First-principles data

CuInS2 in P63/mmc, neutral In interstitial, 32-atom cell by DFT-PBEsol -> maximum displacement of a host atom from its unrelaxed position 0.689 angstrom
KLiNb<sub>2</sub>O<sub>6</sub> in R3, no. 146 by DFT-PBEsol (remark: doubtful) -> m<sub>h</sub>* (harmonic average over directions) 2.426 m₀
LiRuIn<sub>2</sub> in Fm-3m, no. 225 by DFT-PBE -> D(E) averaged from about 0.2 eV below to about 0.2 eV above E<sub>F</sub> 0.493 states/eV per atom, mean magnitude of the group velocity on the Fermi surface 6.462 10⁵ m/s
ScAlN2 in R-3m, (11-20) surface, 9.1 Å film by DFT-PBEsol -> surface energy per unit area 2.81 J/m2
Al2CS in P3m1, (11-20) surface, 5.2 Å film by DFT-PBE -> calculated E<sub>g</sub> (direct) 0.810 eV
ZrTiSi2 in Pmn21 by DFT (LDA) (remark: doubtful: it includes the strain energy of another functional's geometry) -> formation energy -0.91 eV atom⁻¹
K<sub>3</sub>Au<sub>3</sub>Sb<sub>2</sub> in R-3m, no. 166 by DFT-PBEsol -> a 6.139 angstrom, length of lattice vector c 21.57 angstrom; vs observed: a = 6.198, c = 21.52 Å (diffraction)
gallium sesquioxide, (0001) slab, thickness ≈ 9 Å by HSE06@PBE -> calculated E<sub>g</sub> (direct) 4.681 eV
WSSe in Pm, no. 6, 2D form, thickness 1 layer by MACE-MPA-0 (machine-learned potential) (remark: doubtful: it includes the strain energy of another functional's geometry) -> formation energy -0.69 eV atom⁻¹
orthorhombic germanium(II) sulfide, 2D form, 3 ML by HSE06@PBE -> calculated band gap 2.16 eV; vs observed: GeS (Pnma): band gap 1.6 eV (nanostructure, 60 layers, absorption edge)
Sb<sub>6</sub>Se<sub>2</sub>Te<sub>7</sub> in C2/m, no. 12, 2D form, thickness 1 layer by DFT-HSE06 -> calculated E<sub>g</sub> (direct) 1.165 eV
In<sub>2</sub>Ga<sub>3</sub>PAs<sub>4</sub> in R3m, no. 160, (11-20)-oriented surface, film 4.1 angstroms in thickness by DFT-r2SCAN -> IP 5.49 eV
SnGe<sub>5</sub> in P3m1, no. 156, (11-20)-oriented surface, 8.4 Å thick hydrogen-passivated film by DFT-PBE -> IP 4.52 eV
AgAl in R-3m, neutral Ag vacancy, 32-atom cell, Al-rich by DFT (LDA) (remark: doubtful: it includes the strain energy of another functional's geometry) -> ΔE<sub>f</sub> 0.89 eV
MgZnO<sub>2</sub> in P4/mmm, no. 123, (110)-oriented surface, film 10.7 angstroms in thickness by vdW-DF-C09 -> EA 3.13 eV
MgCdZn<sub>4</sub>O<sub>6</sub> in P3m1, no. 156 by DFT-PBE -> ρ 5.240 g/cm³, average distance from each atom to its closest neighbor 2.008 angstrom, a 3.315 angstrom, length of lattice vector c 16.45 angstrom, mean interatomic distance between magnesium and its 4 nearest neighbouring atoms 2.002 angstrom, mean interatomic distance between cadmium and its 4 nearest neighbouring atoms 2.189 angstrom
Pb3MgSe2Te2 in R-3m, neutral Pb vacancy (next to 6 Te), 32-atom cell by DFT-PBEsol -> average outward breathing displacement of the defect's nearest neighbours -0.107 angstrom, maximum displacement of a host atom from its unrelaxed position 0.286 angstrom
ScIn<sub>2</sub>AlN<sub>4</sub> in Cmmm, no. 65, neutral vacancy on the N sublattice (next to 1 Al, 4 In and 1 Sc), 32-atom host supercell, chemical potentials taken from the elemental phases by MACE-MPA-0 (machine-learned potential) -> ΔE<sub>f</sub> 1.68 eV
CuAu-I AlGaAs<sub>2</sub> by DFT-r2SCAN -> mixing energy relative to AlAs and GaAs in the F-43m structure 3.522 meV atom⁻¹
Ti<sub>2</sub>CuAl in P4/mmm, no. 123, neutral vacancy on the Cu sublattice, 32 atoms per supercell by DFT-PBEsol -> D(E) averaged from about 0.4 eV below to about 0.4 eV above E<sub>F</sub> 1.065 states/eV per atom
titanium(IV) oxide-B, (001)-oriented surface, film 12.5 angstroms in thickness by DFT (LDA) -> EA 4.83 eV; vs observed: TiO2 (phase not stated): electron affinity 4.1 eV (from conduction band minimum versus vacuum)
GaTeCl in Pnnm, no. 58, 2D form, 2 ML by PBE+D3(BJ) -> calculated E<sub>g</sub> (direct) 2.269 eV
TaNbSb<sub>2</sub> in Imm2, no. 44, (100)-oriented surface, film 7.3 angstroms in thickness by DFT-PBEsol -> vacuum work function 4.57 eV
WMoS<sub>2</sub>Se<sub>2</sub> in Pm, no. 6, 2D form, 3 ML by vdW-DF (remark: doubtful) -> IP 5.81 eV
potassium germanium fluoride in P-3m1, no. 164, (10-10)-oriented surface, film 19.5 angstroms in thickness by DFT (LDA) (remark: doubtful: it includes the strain energy of another functional's geometry) -> surface energy per unit area 0.29 J/m2
Hg<sub>4</sub>ZnSe<sub>5</sub> in R3m, no. 160, (11-20)-oriented surface, film 8.5 angstroms in thickness by LAK (remark: doubtful: it includes the strain energy of another functional's geometry) -> surface energy per unit area 0.16 J/m2
double perovskite Ba<sub>2</sub>ScNbO<sub>6</sub>, Sr replacing Sc, site fraction 1/4 by vdW-DF (remark: doubtful: it includes the strain energy of another functional's geometry) -> substitutional energy 5.29 eV
CsNiCl3-type cesium cadmium tribromide, (10-10)-oriented surface, film 20.5 angstroms in thickness by revPBE -> EA 2.40 eV
WMoS<sub>3</sub>Se in P3m1, no. 156 by DFT-HSE06 -> calculated largest gap near E<sub>F</sub> 1.337 eV, calculated E<sub>LUMO</sub> − E<sub>HOMO</sub> 1.337 eV
MgTiAgTl in F-43m, no. 216 by PET-OMat-S (machine-learned potential) -> formation energy 0.06 eV atom⁻¹
RbKSe<sub>3</sub> in P1, no. 1 by DFT-PBEsol -> a 6.552 angstrom, lattice parameter b 6.558 angstrom, length of lattice vector c 7.562 angstrom
Li<sub>4</sub>Co<sub>3</sub>OF<sub>8</sub> in Cm, no. 8, neutral vacancy on the Li sublattice (site 4 of 4), 48 atoms per supercell by PBE0 -> calculated largest gap near E<sub>F</sub> 1.877 eV, calculated E<sub>LUMO</sub> − E<sub>HOMO</sub> 1.655 eV, largest local magnetic moment (spin contribution) 2.780 μ_B